monoclinic CaSnO3 (calcium tin oxide) (space group C2/m)
functional: GW (G0W0 from r²SCAN)
calculated direct band gap: 4.377 eV

cubic BIn3N4 (space group P-43m)
functional: HSE06
calculated direct band gap: 1.397 eV
Voigt–Reuss–Hill shear modulus: 88.79 GPa
E_VRH: 229.2 GPa
stiffness matrix element C11: 264.4 GPa
stiffness matrix element C12: 141.9 GPa
stiffness matrix element C44: 113.9 GPa

tetragonal Cd3S4Zn (space group I-42m)
functional: GW (G0W0 from r²SCAN)
calculated direct band gap: 2.470 eV

orthorhombic In3P2Sb (space group Imm2)
functional: HSE06
calculated direct band gap: 0.605 eV
directionally averaged hole effective mass (harmonic mean): 0.116 m0

Cs2SbO3F (space group I4mm)
functional: HSE06
calculated direct band gap: 2.868 eV

monoclinic Cl2FOP (space group P21/c), at 2 GPa
functional: HSE06+D3(BJ)
calculated direct band gap: 7.237 eV

tetragonal C4MgN4PbS4 (space group I-4), on the lattice of MgHgC4N4S4
functional: evGW@r²SCAN
calculated direct band gap: 4.799 eV

tetragonal BeCdS4Zn2 (space group P-42m)
functional: evGW@r²SCAN
calculated direct band gap: 3.959 eV

trigonal As2Be2Mg (space group P-3m1)
functional: B1WC
calculated direct band gap: 3.377 eV

monoclinic Cl4InK2Rb (space group P2/m), +1.5% biaxial strain in the (001) plane, other dimensions held
functional: HISS
calculated direct band gap: 4.735 eV

Cu2InGaS4 (space group I-42m)
functional: HSE06
calculated direct band gap: 1.430 eV

monoclinic Cu2Ga2SSe3 (space group C2)
functional: r²SCAN
calculated direct band gap: 0.735 eV
experiment: CuGaS0.5Se1.5 (alloy, I-42d): band gap 1.87 eV (experimental value quoted from Samanta)

triclinic AsCdGe2MgP3 (space group P1), +3% uniaxial strain along [010]
functional: HSE06
calculated direct band gap: 1.800 eV

orthorhombic Cd4SSe3 (space group Pmn21)
functional: PBEsol
calculated direct band gap: 0.662 eV

wurtzite-derived beryllium silicon nitride, -1.6% biaxial strain in the (001) plane
functional: HSE06
calculated direct band gap: 6.563 eV

rhombohedral Al2GaInN4 (space group R3m)
functional: PBE0
calculated direct band gap: 2.899 eV

rhombohedral AuBiS2 (space group R-3m)
functional: GW (G0W0 from HSE06)
calculated direct band gap: 2.325 eV

LiScTe2 (space group P-3m1)
functional: WC
calculated direct band gap: 1.164 eV

monoclinic Al4As3BSb2 (space group Cm)
functional: HSE06
calculated direct band gap: 1.340 eV
directionally averaged hole effective mass (harmonic mean): 0.253 m0

Ca2SnGeS4 (space group P2/m), on the lattice of Ca2SnGeSe4
functional: r²SCAN
calculated direct band gap: 1.560 eV

orthorhombic RbHS (rubidium hydrogen sulfide) (space group Cmcm), at 3 GPa, started as Ama2
functional: HSE06
calculated direct band gap: 4.455 eV
enthalpy with the Cmcm phase taken as zero: 0.000 meV atom⁻¹

tetragonal Be2STe (space group I-42d)
functional: HSE06
calculated direct band gap: 2.990 eV

tetragonal GeN4SiZn2 (space group I-42m), -2% uniaxial strain along [001]
functional: optB86b-vdW
calculated direct band gap: 1.820 eV

trigonal O8P2SnSr (space group P-3)
functional: HSE06
calculated direct band gap: 6.208 eV
directionally averaged hole effective mass (harmonic mean): 1.805 m0
Voigt–Reuss–Hill shear modulus: 31.34 GPa
E_VRH: 77.79 GPa
stiffness matrix element C11: 104.2 GPa
stiffness matrix element C12: 12.19 GPa

monoclinic AgAlHgTe3 (space group Cm)
functional: HSE06
calculated direct band gap: 0.911 eV

tetragonal AlBiCa2O6 (space group I4/m), on the lattice of Sr2AlBiO6
functional: HSE06
calculated direct band gap: 2.471 eV

NaInI4 (space group I-4)
functional: r²SCAN+rVV10
calculated direct band gap: 2.895 eV

Rb2NaInI4 (space group P2/m), +0.75% biaxial strain in the (100) plane
functional: PBE0
calculated direct band gap: 4.270 eV

PbHg3Te4 (space group P-43m)
functional: HSE06
calculated direct band gap: 1.139 eV
directionally averaged hole effective mass (harmonic mean): 0.905 m0

Al3SbS4Se2 (space group Cm)
functional: RS-DDH
calculated direct band gap: 3.496 eV

monoclinic CdTa2O6 (cadmium metatantalate) (space group C2/m)
functional: DD-r²SCANH
calculated direct band gap: 6.425 eV

CsBi2F7 (space group Cmmm), +1.5% uniaxial strain along [001]
functional: r²SCAN
calculated direct band gap: 4.123 eV